DFT results

Formula  Symmetry  System  Theory  Remark  Result  lab value
KNaCdTe$_2$  I$\bar{4}$m2, #119  -  DFT (PBEsol)  -  calculated bandgap 0.90 eV  -
Si  P2$_1$/m, #11  -  r2SCAN meta-GGA  -  calculated minimum direct band gap 0.449 eV  Si (Fd-3m): smallest direct gap 3.3 eV (298 K)
SNF  P-421c  at 4 GPa  PET-MAD-S 1.6+D3(BJ) (machine-learned potential)  -  mean atomic volume 12.3 Å^3/atom  -
LaAu$_4$Ag$_2$  I4/mmm, #139  -  WC  -  mean atomic volume 19.8 Å^3/atom  -
FeB-type MnB  Pnma, #62  biaxially strained by -1% in the (100) plane  PET-OMat-S (machine-learned potential)  without LO-TO splitting  highest optical phonon frequency at Γ 772 cm⁻¹  -
V2Ti2CN  Pm  -  HSE06 hybrid DFT  -  calculated bandgap 0.00 eV  -
LaPtI  P$\bar{3}$m1, #164  biaxially strained by +0.75% in the (0001) plane  r²SCAN+D3(BJ)  -  calculated minimum direct band gap 1.365 eV  -
Au3NbSe2STe  Cm  -  revTPSS  doubtful: it includes the strain energy of another functional's geometry  enthalpy of formation -0.23 eV/atom  -
cubic BaNbO$_3$  -  -  DFT (PBEsol)  -  mean atomic volume 13.5 Å^3/atom  volume 13.18 Å³/atom (diffraction)
MoNiCu2  P4mm  -  r²SCAN+rVV10  -  density of electronic states g(E) within roughly 0.2 eV on either side of the Fermi level 0.656 states/eV per atom; mean Fermi velocity ⟨v$_F$⟩ 3.772 10⁵ m/s  -
MgP$_4$  P2$_1$/c, #14  at a pressure of 2.5 GPa  HSE06 hybrid DFT  -  calculated minimum direct band gap 1.228 eV  -
ordered BaS$_{0.25}$Se$_{0.75}$  P4/mmm, #123  cell parameters taken from Sr$_4$SSe$_3$  HSE06 hybrid DFT  without LO-TO splitting  highest optical phonon frequency at Γ 235 cm⁻¹  -
VCo$_3$Zn$_2$  P4/mmm, #123  -  DFT (PBEsol)  without LO-TO splitting  highest optical phonon frequency at Γ 298 cm⁻¹  -
ordered TiSi$_{0.5}$Ge$_{0.5}$  Pm, #6  -  r²SCAN+SOC  doubtful: it includes the strain energy of another functional's geometry  mixing energy relative to TiSi and TiGe in the Cmcm structure 12.72 meV per atom  -
SrPdCu$_4$  P$\bar{6}$m2, #187  -  HSE06 hybrid DFT  -  bulk modulus 82 GPa  -
ZrPt$_5$As  P4/mmm, #123  -  r²SCAN+rVV10  -  mean atomic volume 16.5 Å^3/atom  -
NiAl3  C2/m  +1% uniaxial strain along [100]  DFT (PBEsol)  -  mean atomic volume 13.9 Å^3/atom  -
cubic SrTiO$_3$  -  -  TM  -  mean atomic volume 12.1 Å^3/atom  volume 11.91 Å³/atom (diffraction)
HfO2  P42/nmc  -  PET-OMAD-S (machine-learned potential)  -  G$_H$ 72.87 GPa; VRH-averaged elastic modulus E 192.8 GPa; elastic modulus C$_{11}$ 371.7 GPa; elastic modulus C$_{12}$ 216.3 GPa; elastic modulus C$_{13}$ 57.10 GPa; elastic modulus C$_{33}$ 292.6 GPa  HfO2 (P21/c): shear modulus 109.2 GPa (powder, sonic resonance at room temperature); HfO2 (monoclinic, P21/c): Young's modulus 240 GPa (298 K)
TiCoCuIn  F$\bar{4}$3m, #216  -  LAK  -  enthalpy of formation 0.01 eV/atom  -
HfRh2Pt  P4/mmm  -  DFT (PBEsol)  -  elastic modulus C$_{13}$ 185.6 GPa; elastic modulus C$_{33}$ 384.9 GPa; elastic modulus C$_{44}$ 173.3 GPa; polycrystalline Poisson's ratio ν (Hill average) 0.265; speed of sound (longitudinal, polycrystalline) 5.257 km/s; S-wave velocity of the polycrystalline material 2.972 km/s  -
AgGaS$_2$  Cc, #9  -  PET-OMAD-S (machine-learned potential)  without LO-TO splitting  highest optical phonon frequency at Γ 349 cm⁻¹  AgGaS2 (I-42d): highest zone-centre phonon 368.3 cm⁻¹ (E(TO) mode)
ordered In$_{0.25}$Ga$_{0.5}$Al$_{0.25}$As  Pmm2, #25  -  DFT-LDA  -  lowest optical phonon frequency at Γ (imaginary shown as negative) 51.27 cm⁻¹  -
Ti$_2$W$_3$  R$\bar{3}$m, #166  biaxially strained by +3% in the (0001) plane  DFT-LDA  -  mean atomic volume 15.7 Å^3/atom  -